Within hybrid DFT (HSE06), the (001) surface of Ca3FeN3 (Cmcm) (12.4 Å film) is found to have a largest spin moment on one atom of 2.544 μB.
NaMnSi2O6 (C2/c) was studied in optPBE-vdW, where its largest spin moment on one atom equals 3.602 μB.
PtSe₆Ta₂ (C2/m, #12) was studied in rVV10, where its density of states within about 0.4 eV of the Fermi level equals 0.188 states/eV per atom.
CuO (P4₂/mmc, #131) was studied in SG4, where its density of states within about 0.4 eV of the Fermi level equals 0.574 states/eV per atom.
Within DFT-PBEsol, BaGaGePbPt (Aem2, #39) is found to have a transverse speed of sound in a polycrystal of 1.868 km/s and an elastic Debye temperature of 215.9 K.
Within DFT-PBEsol, substitutional Au on the Mo site (site 1 of 2) in beta-MgMoO₄ (site fraction 1/4) is found to have a net spin moment of the cell of 3 μB and a largest spin moment on one atom of 0.667 μB.
A neutral vacant Ti site in MgTi₂Zr₃ (P4/mmm, #123) (24-atom simulation cell, with respect to the elemental phases) was studied in r2SCAN+SOC (remark: doubtful: it includes the strain energy of another functional's geometry), where its formation energy equals 2.12 eV.
Within DFT-PBEsol, monoclinic NbO₄Y is found to have a shear modulus (Hill average) of 68.37 GPa, a Young's modulus (Hill average) of 178.8 GPa, a Poisson's ratio (Hill average) of 0.307, a longitudinal speed of sound in a polycrystal of 6.605 km/s, a transverse speed of sound in a polycrystal of 3.483 km/s and an elastic Debye temperature of 505.4 K.
Within DFT (r2SCAN), the (010) facet of BC₂CsF₈ (P2₁/m, #11) (3.8-Å-thick slab) is found to have an electron affinity of 0.81 eV.
The (100) facet of PbSe₂Sn (P4/nmm, #129) (8.5-Å-thick slab) was studied in DFT (r2SCAN) (remark: doubtful: it includes the strain energy of another functional's geometry), where its surface energy equals 0.21 J/m².
A neutral W vacancy (next to 8 W) in Nb3W5 (Im-3m) (32-atom cell, Nb-rich) was studied in DFT-PBEsol, where its formation energy equals 5.11 eV.
Te substituting for As (site 3 of 7) in In6GaAs7 (Cm) (1 in 21) was studied in DFT (LDA) (remark: doubtful: it includes the strain energy of another functional's geometry), where its substitution energy equals 0.25 eV.
Within DFT (r2SCAN), Mg₃N₈Si₃Y₂ (Pm, #6) is found to have a lattice constant a of 4.819 Å, a lattice constant b of 6.540 Å and a lattice constant c of 6.140 Å.
Within DFT (r2SCAN), CoMoNi₂Si₅ (I4̄m2, #119) is found to have a density of states within about 0.4 eV of the Fermi level of 0.402 states/eV per atom.
Within r2SCAN+D3(BJ), MoTaTe₄ (Pmn2₁, #31) is found to have a density of states within about 0.4 eV of the Fermi level of 0.394 states/eV per atom.
Within DFT (LDA), CaCdC4N4S4 (C2) (remark: doubtful) is found to have a hole mass (harmonic mean over directions) of 3.767 m_e.
NbNi2Al (P4/mmm) was studied in optB88-vdW, where its density of states within about 0.4 eV of the Fermi level equals 0.693 states/eV per atom.
Within AM05, a neutral In-on-Cu antisite in Cl₄CuIn (I4̄, #82) (30-atom simulation cell, with respect to the elemental phases) (remark: doubtful: it includes the strain energy of another functional's geometry) is found to have a formation energy of -0.03 eV.
A (010) film of Hf2ZrIn3 (about 13 Å thick ({110} on the underlying tetragonal axes), with Ga for the outermost In) was studied in hybrid DFT (HSE06), where its work function equals 3.77 eV.
ordered Sn₀.₅Ge₀.₅Te (Cm, #8) was studied in DFT (r2SCAN), where its formation energy equals -0.14 eV per atom.
A (100)-oriented film of BiLa₂N (slab thickness of about 7 Å) was studied in DFT (LDA), where its density of states within about 0.2 eV of the Fermi level equals 0.357 states/eV per atom.
A neutral P-on-In antisite (next to 2 P and 2 Sb) in In2Ga8P5Sb5 (Cm) (40-atom cell) was studied in hybrid DFT (HSE06), where its theoretical widest gap near the Fermi level equals 0.272 eV and its theoretical gap between filled and empty levels equals 0.272 eV.
Pt substituting for Pd (6-fold site) in La6Pd13Zn4 (Im-3m) (1 in 26) was studied in hybrid DFT (HSE06) (remark: doubtful: it includes the strain energy of another functional's geometry), where its substitution energy equals -0.84 eV.
Substitutional Fe on the Zn site (site 2 of 2) in BHO₄Zn₂ (P2₁, #4) (site fraction 1/8) was studied in PBEsol+DMFT, where its largest lasting moment of a d shell in the paramagnet equals 3.862 μB and its largest instantaneous moment of a d shell equals 3.880 μB.
ordered In₀.₇₅Ga₀.₂₅As (P4̄m2, #115) was studied in hybrid DFT (HSE06), where its theoretical widest gap near the Fermi level equals 0.463 eV and its theoretical gap between filled and empty levels equals 0.463 eV. When In0.75Ga0.25As (alloy, F-43m) is measured, the band gap is 0.57 eV (13 K, photoluminescence).
A neutral Ir vacancy (site 1 of 2) in Mg2Ir3Zn3 (Amm2) (24-atom cell, from the pure elements) was studied in DFT (LDA) (remark: doubtful: it includes the strain energy of another functional's geometry), where its formation energy equals 1.52 eV.
Within DFT-PBEsol, substitutional Zn on the Li site (site 2 of 3) in F₄HLi₅ (R3̄m, #166) (site fraction 1/20) (remark: doubtful: the moment doesn't fit the electron count, so bands are partly filled on this k-mesh) is found to have a theoretical widest gap near the Fermi level of 2.805 eV and a theoretical gap between filled and empty levels of 0.000 eV.
Cd₂Hg₂SSe₃ (P3m1, #156) was studied in MACE-MPA-0 (machine-learned potential), where its volume equals 29.6 Å³ per atom.
Mo₃Ta₄ (C2/m, #12) was studied in SevenNet-l3i5 (machine-learned potential), where its shear modulus (Hill average) equals 43.93 GPa, its Young's modulus (Hill average) equals 123.5 GPa, its Poisson's ratio (Hill average) equals 0.406, its longitudinal speed of sound in a polycrystal equals 4.440 km/s, its transverse speed of sound in a polycrystal equals 1.770 km/s and its elastic Debye temperature equals 231.7 K.
Within DFT (LDA), substitutional Ge on the Ga site (site 3 of 4) in AsGa₄InP₄ (Imm2, #44) (site fraction 1/12) (remark: doubtful: it includes the strain energy of another functional's geometry) is found to have a substitution energy of 1.51 eV.
Within DFT (LDA), the (100) surface of Bi2Se2Te (Immm) (12.7 Å film) is found to have a theoretical smallest direct gap of 0.926 eV. Experimentally, bulk Bi2Se2Te (alloy, R-3m) has a band gap of 0.25 eV (ARPES at 10-80 K).
Within mBEEF, the (101) facet of Ag₄PdZn₅ (P4/mmm, #123) (6.0-Å-thick slab) is found to have a work function of 4.16 eV.